First-principles data

PBEsol run on TaOs2Al (#225), in the VOs2Al lattice finished: mean nearest-neighbour distance = 2.590 Å, Ta-site bond length averaged over the 8 nearest neighbours = 2.590 Å
PBEsol run on Ni3Ag3In2 (R3m), at 20 GPa finished: lattice parameter along the a axis = 4.244 Å, length of lattice vector c = 20.82 Å, mass density = 11.19 g/cm3, mean nearest-neighbour distance = 2.539 Å, In-site bond length averaged over the 14 nearest neighbours = 2.773 Å
LDA run on TiSi (#65) finished: average volume per atom = 14 Å3/atom
PBEsol run on CoPdNi2 (#25), (010) in-plane biaxial strain of +2.4% finished: average volume per atom = 12 Å3/atom
PBE run on InAl2P3 (#156) finished: CBM effective mass = 0.35 m0
r2SCAN+D3(BJ) run on Ga2AlBAs4 (#25) finished: calculated smallest direct gap = 1.251 eV
rigid-ion Morse (force field) run on Ca2TiSiO6 (#225) finished: average volume per atom = 10 Å3/atom; vs lab value: volume = 10.17 Å³/atom (diffraction)
PBEsol run on ZrTiO4 (Cm), +2.4% biaxial strain in the (010) plane finished: lattice parameter along the a axis = 12.99 Å, lattice parameter b = 3.786 Å, length of lattice vector c = 6.947 Å, mass density = 4.124 g/cm3, mean nearest-neighbour distance = 1.919 Å, distance from titanium to the closest atom in its first coordination shell = 1.798 Å; vs lab value: unstrained ZrTiO4 (orthorhombic, Pbcn): density = 5.06 g/cm³
PET-OMAD-S (machine-learned potential) run on SnBi2S2Te2 (#119) finished: average volume per atom = 29 Å3/atom
PBEsol run on ordered Cd0.5Hg0.5Se (#156) finished: average volume per atom = 29 Å3/atom
PBEsol run on PbAu2O4 (#88) (remark: doubtful: the gap is so narrow that the bands may be inverted) finished: CBM effective mass = 1.07 m0
LDA run on ordered InSe0.5S0.5 (#156) (remark: doubtful: it includes the strain energy of another functional's geometry) finished: formation energy per atom = -0.6 eV atom⁻¹
r2SCAN run on Mo3Al (Immm) finished: lattice parameter along the a axis = 3.177 Å, lattice parameter b = 4.410 Å, length of lattice vector c = 8.791 Å, mass density = 8.489 g/cm3, mean nearest-neighbour distance = 2.657 Å, distance from aluminum to the closest atom in its first coordination shell = 2.718 Å; vs lab value: Mo3Al (Pm-3n): density = 8.619 g/cm³ (X-ray)
PBEsol run on In3Al3PAs5 (#8), -3% axial strain in the [001] direction finished: CBM effective mass = 0.06 m0
PET-OMat-S (machine-learned potential) run on MnCoPt6 (#99) finished: formation energy per atom = -0.2 eV atom⁻¹
LDA run on GeSi4C (#156), (0001) in-plane biaxial strain of -1% finished: electronic density of states near the Fermi level (within about 0.2 eV) = 0.145 states/eV per atom